DFT results

PET-OMat-S (machine-learned potential) gives Ag2HgSiS4 (I-42m) a K0 of 55 GPa.

r²SCAN predicts that Ba2SrLa3Ca6 (I4mm) (ε_biax = +1.5% in the (110) plane) (remark: without LO-TO splitting) has a highest Γ-point phonon frequency of 151 cm⁻¹.

GFN1-xTB (tight binding) predicts that GaAl2As3 (C222) (remark: without LO-TO splitting) has a highest Γ-point phonon frequency of 350 cm⁻¹.

PBEsol predicts that AgCo4Sn (F-43m) has a lowest zone-centre optic mode frequency (negative when imaginary) of 117.1 cm⁻¹.

r²SCAN predicts that AgCu (I41/amd) has a V/N of 14.4 A^3/atom.

LDA predicts that Ga2Al3N5 (Imm2) has a computed minimum direct energy gap of 3.037 eV. When Ga2Al3N5 (alloy, P63mc) is measured, the band gap is 5.0 eV (film, 10 K, band-edge photoluminescence peak).

HSE06 gives YZrFeAl3 (R3m) (remark: doubtful) a V/N of 18.6 A^3/atom.

r²SCAN predicts that LiFeHf2O6 (R3) (remark: without LO-TO splitting) has a highest Γ-point phonon frequency of 712 cm⁻¹.

HSE06 gives WMoPt4 (P4/mmm) a density of states within about 0.4 eV of the Fermi energy of 0.533 states/eV per atom.

r²SCAN predicts that Na2CaGeCl6 (R3) (1 GPa) (remark: without LO-TO splitting) has a highest Γ-point phonon frequency of 248 cm⁻¹.

SevenNet-l3i5 (machine-learned potential) gives GaSb3As4 (P-3m1) a lowest zone-centre optic mode frequency (negative when imaginary) of -97.95 cm⁻¹.

LDA gives CaMgIn (P4/nmm) (2 GPa) a V/N of 25.1 A^3/atom.

DD-RSH-CAM gives CuPbAsO4 (P-1) a computed energy band gap of 4.51 eV.

PET-OMat-S (machine-learned potential) predicts that PtGe2 (Pnnm) (remark: without LO-TO splitting) has a highest Γ-point phonon frequency of 233 cm⁻¹.

SevenNet-l3i5 (machine-learned potential) predicts that RbSbF6 (R-3) (remark: doubtful: it relaxed to a cell whose proportions differ from the given one's by over 8%; without LO-TO splitting) has a highest Γ-point phonon frequency of 614 cm⁻¹.

r²SCAN predicts that BiSb3Ge2O10 (P1) (remark: doubtful: the cell and its end members may not have kept one structure) has a formation energy referenced to the Cmc21 phases of Bi2GeO5 and Sb2GeO5 of -5.395 meV atom⁻¹.